First-principles data

Q: What does r2SCAN+U give for tetragonal F6KMoPd (P4/nmm, tetragonal)?
A: The volume is 16.6 Å^3/atom.

Task: estimate the r2SCAN+rVV10 result for BiTeI (P3m1).
Answer: mass density 6.68 g/cm^3, energy relative to the most stable decomposition products -33 meV atom⁻¹ and atomization energy per atom 2.58 eV atom⁻¹
When BiTeI (P3m1) is measured, the density is 6.91 g/cm³.

Q: What does PBEsol+DMFT at 600 K, paramagnetic give for rhombohedral O2PdY (R-3m, rhombohedral) (double counting: following, kelvin: 600)?
A: The energy gap from paramagnetic DMFT is 0.0 eV, the m*/m_band (DMFT) is 1.5, the Sommerfeld coefficient γ per formula unit from DMFT is 2.3 mJ/(mol K²), the largest screened local moment along one axis from paramagnetic DMFT is 0.1 μB and the largest DMFT instantaneous local moment m_inst along the spin quantisation axis is 0.89 μB.

Q: What does r2SCAN give for monoclinic H6Na2Pd3Rb4 (C2/m, monoclinic)?
A: The E_form is -0.27 eV atom⁻¹.

Task: estimate the r2SCAN result for Zn(OH)2 (Cmc21).
Answer: mass density 3.92 g/cm^3, energy relative to the most stable decomposition products 38 meV atom⁻¹ and atomization energy per atom 3.61 eV atom⁻¹
Experiment gives Zn(OH)2 (ε, P212121) a density of 3.053 g/cm³.

Task: estimate the r2SCAN+U result for orthorhombic LiMnNiO4 (Imma, orthorhombic).
Answer: mass density 4.57 g/cm^3

Q: What does PBE give for NiS (P42/m)?
A: The E_form is -0.33 eV atom⁻¹.
In the lab, NiS (millerite, R3m) shows a formation enthalpy of -82 kJ/mol (298.15 K).

Q: What does r2SCAN+D4 give for rhombohedral Cl3O9P5 (R3m, rhombohedral)?
A: The volume is 18.7 Å^3/atom.

Q: What does r2SCAN0 give for parascandolaite (potassium magnesium fluoride)?
A: The theoretical band gap E_g is 11.12 eV.

Q: What does r2SCAN give for rhombohedral CaLi4P2 (R-3m, rhombohedral)?
A: The E_form is -0.97 eV atom⁻¹.

Q: What does HSE06 give for orthorhombic AgRb2S4Ta (Fddd, orthorhombic)?
A: The theoretical band gap E_g is 3.53 eV.

Q: What does PBE give for trigonal I2La2Pt (P-3m1, trigonal)?
A: The total magnetic moment per atom is 0.00 μB/atom.

Q: What does r2SCAN give for ThRu3B2 (P6/mmm) (no spin)?
A: The volume is 13.5 Å^3/atom.
Measurements on ThRu3B2 (P6/mmm) find a volume of 13.54 Å³/atom (diffraction).

Task: estimate the r2SCAN+rVV10 result for 2H-silver nickelate (P63/mmc, hexagonal).
Answer: volume 11.2 Å^3/atom
When AgNiO2 (R-3m) is measured, the volume is 11.45 Å³/atom (diffraction).

Q: What does r2SCAN+D3 give for orthorhombic carbon (Fmmm, orthorhombic)?
A: The mass density is 2.24 g/cm^3, the energy relative to the most stable decomposition products is 2 meV atom⁻¹ and the density of states at the Fermi level is 0.01 per eV per atom.
In experiments on C (phase not stated), the density is 3.52 g/cm³ (single crystal, 298 K, listed as crystal).

Task: estimate the PBE result for CsNiCrF6 (Imma).
Answer: E_form -2.44 eV atom⁻¹